Computed values

CsTlI3 (Cmcm) | r2SCAN+rVV10 | volume: 43.4 Å3/atom
GaNbF<sub>6</sub> (No. 148) | r2SCAN+D4 | volume: 14.6 Å3/atom
LaRhSbO (No. 129) | r²SCAN | volume: 20.2 Å3/atom
WMo<sub>2</sub>Te<sub>6</sub> (No. 160) | HSE06+D3 | volume: 23.5 Å3/atom
Na<sub>2</sub>BH<sub>4</sub> (No. 156) | r²SCAN | volume: 14.8 Å3/atom
Cs2PdI4 (Immm) | r2SCAN+rVV10 | volume: 53.2 Å3/atom
LiPd (Fd-3m) | r²SCAN | volume: 14.1 Å3/atom [expt.: LiPd (P-6m2): volume = 13.76 Å³/atom (diffraction)]
Li4P2O7 (P-1) | r²SCAN | volume: 10.9 Å3/atom [expt.: Li4P2O7 (P21/c): volume = 10.96 Å³/atom (diffraction)]
RbK3Nb3SbO12 (Cm, No. 8) | PBE0 | volume: 12.8 Å3/atom
BiSbO<sub>3</sub> (No. 33) | r²SCAN | volume: 17.7 Å3/atom
Tl<sub>3</sub>(OH)<sub>2</sub>Cl (No. 12) | vdW-DF-cx | volume: 18.2 Å3/atom
Pb<sub>3</sub>Ti<sub>2</sub>Br<sub>4</sub> (No. 164) | optB86b-vdW | volume: 25.7 Å3/atom
P<sub>2</sub>Se<sub>2</sub>S (No. 5) | r2SCAN+rVV10 | volume: 24.6 Å3/atom
Sc6IrSb2 (P-62m) | GGA-PBE | volume: 22.5 Å3/atom
RbSrHfF7 (Cmcm) | r²SCAN | volume: 17.9 Å3/atom
CaAl<sub>2</sub>Ge<sub>2</sub> (No. 164) | r²SCAN | volume: 21.5 Å3/atom [expt.: volume = 21.68 Å³/atom (293 K, diffraction)]